Simulation summary

At the DFT-HSE06 level, CsCl-type thallium(I) bromide (cell and ions relaxed in r2SCAN+rVV10) shows a computed direct gap Eg^dir of 2.46 eV. Experiment gives it a smallest direct gap of 3.05 eV (optical). According to revPBE, ReSi in P213 has a formation enthalpy of -0.27 eV/atom. Experiment gives ReSi (P213) a formation enthalpy of -10.2 kcal/mol (cubic). At the HSE06+D3 level, AlMnCu2 Heusler alloy in Fm-3m shows a cell parameter a of 5.897 Å. Measurements on it find a = 5.9 Å. According to revPBE, α-dibismuth trimolybdenum dodecaoxide has a mean atomic volume of 23.5 Å³/atom. Experiment gives it a volume of 14.13 Å³/atom (296 K, diffraction). According to DFT-HSE06, orthorhombic SZO in Pnma has a computed direct gap Eg^dir of 5.36 eV. According to revPBE, ferroelectric tin hypothiodiphosphate (remark: it relaxed far from the starting structure) has a formation enthalpy of -0.34 eV/atom. According to DFT-r2SCAN, ZnMn2As2 in P-3m1 has a computed direct gap Eg^dir of 0.71 eV. According to HSE06+D3, USi3 (uranium trisilicide) in Pm-3m has a spin magnetic moment μS on the uranium atom of 1.25 μB. At the HSEsol level, LaSbS2Br2 in P21/c shows a computed band gap Eg of 2.97 eV. At the optB88-vdW level, xenotime erbium orthophosphate shows a formation enthalpy of -3.25 eV/atom. As measured, ErPO4 (I41/amd) has a formation enthalpy of -1985 kJ/mol (powder, 298 K, oxide-melt drop solution calorimetry). According to HSE06+D3, cubic indium(III) arsenide in F-43m has a clamped-ion dielectric permittivity ε(∞) of 11.3. As measured, it has an electronic permittivity of 11.8 (single crystal, low-frequency limit of interband (electronic) response). According to PBE0, Ir3La in R-3m has a cell parameter a of 5.364 Å and a lattice parameter c of 26.492 Å. As measured, Ir3La (R-3m) has a = 5.32, c = 26.34 Å (rhombohedral PuNi3 type, hexagonal setting, diffraction). According to r2SCAN+D4, Mn2BaP2 in I4/mmm has a mean atomic volume of 21.0 Å³/atom. In the lab, it shows a volume of 21.29 Å³/atom (diffraction). At the PBE0 level, C14 Os2Y shows a formation enthalpy of -0.27 eV/atom. In the lab, it shows a formation enthalpy of -74.4 kJ/mol (powder, direct synthesis calorimetry at 1473 K). According to DFT-PBE, gamma-cesium lead triiodide in Pnma has a mean atomic volume of 50.3 Å³/atom. In experiments on it, the volume is 47.46 Å³/atom (295 K, diffraction). According to HSE06+D3, LiF (lithium fluoride) in Fm-3m has a mean atomic volume of 7.6 Å³/atom. As measured, LiF (Fm-3m) has a volume of 8.17 Å³/atom (diffraction). At the PBE0 level, wurtz-stannite CdLi2GeS4 shows a formation enthalpy of -0.98 eV/atom. According to optB88-vdW, α-tantalum metal has a cell parameter a of 3.309 Å. In the lab, it shows a = 3.303 Å (293 K, X-ray diffraction). At the r2SCAN+D3, with HSE06's ε∞ level, mullite-type Mn2BiO5 shows a static relative permittivity of 25.5. According to HSE06+D3, ZnY2BaO5 in Pnma (remark: of the electrons alone, at long wavelengths) has a refractive index of 1.99 and an optical birefringence of 0.0166. At the DFT-HSE06 level, PbVO3Cl in Pnma shows a computed band gap Eg of 3.46 eV. Experimentally, PbVO3Cl (Pnma) has a band gap of 2.25 eV (powder, diffuse reflectance). According to HSE06+D3, Bi2Fe4O9 in Pbam (remark: D3 may have made this false) has a spin magnetic moment μS on the iron atom of 3.98 μB and a spin magnetic moment μS on the oxygen atom of 0.18 μB. In the lab, it shows an ordered moment of 3.52 μB (single crystal, for Fe, 15 K, single-crystal neutron diffraction). At the vdW-DF-cx level, hcp technetium shows a longitudinal elastic wave velocity of 6.72 km/s, a S-wave velocity VS of 3.59 km/s and a Debye temperature θD of 493 K. Experimentally, it has a longitudinal speed of sound of 6220 m/s, or 6.22 km/s (hcp, polycrystal, 298 K), a transverse speed of sound of 3270 m/s (hcp, polycrystal, 298 K) and a Debye temperature of 411 K (A3). According to optB88-vdW, In2Na2GeSe6 in Cc has a mean atomic volume of 29.1 Å³/atom. In experiments on In2Na2GeSe6 (Cc), the volume is 28.33 Å³/atom (293 K, diffraction). According to BEEF-vdW, In2Zn2S5 in R3m has a formation enthalpy of -0.62 eV/atom. At the DFT-PBE level, CsGeB3O7 in Pna2_1 shows a mean atomic volume of 14.7 Å³/atom. Experimentally, it has a volume of 13.69 Å³/atom (293 K, diffraction). At the revPBE+D3 level, Bi4O9B2 in P2_1/c shows a formation enthalpy of -1.64 eV/atom. According to PBE+D3, Ba2ZnSi2O7 in C2/c has a clamped-ion dielectric permittivity ε(∞) of 3.18. At the r2SCANh level, iseite (Mo3Mn2O8) shows a cell parameter a of 5.765 Å and a lattice parameter c of 10.268 Å. In the lab, it shows a = 5.8, c = 10.242 Å (single crystal, single-crystal X-ray diffraction). According to r2SCAN0, chalcopyrite silver thiogallate in I-42d (remark: of the electrons alone, at long wavelengths) has a refractive index of 2.31 and an optical birefringence of 0.0537. Experimentally, AgGaS2 (I-42d) has a refractive index of 2.4 (chalcopyrite) and a size of the birefringence of 0.054 (ne < no). According to PBE0, ilmenite-type magnesium metasilicate has a mean atomic volume of 8.7 Å³/atom. When it is measured, the volume is 8.75 Å³/atom (diffraction). According to PBE+D3, ilmenite FeTiO3 in R-3 has a formation enthalpy of -2.22 eV/atom. In experiments on FeTiO3 (R-3), the formation enthalpy is -1231.9 kJ/mol, or -2.5537 eV/atom (ilmenite, 298.15 K).